[PET-MAD-S 1.6 (machine-learned potential)] SnCu2Ag (space group Amm2), +1.5% biaxial strain in the (100) plane: volume = 16.0 Å³ per atom
[DFT (LDA)] delta-V2O5: volume = 9.7 Å³ per atom [experiment: V2O5 (Pmmn): volume = 12.91 Å³/atom (diffraction)]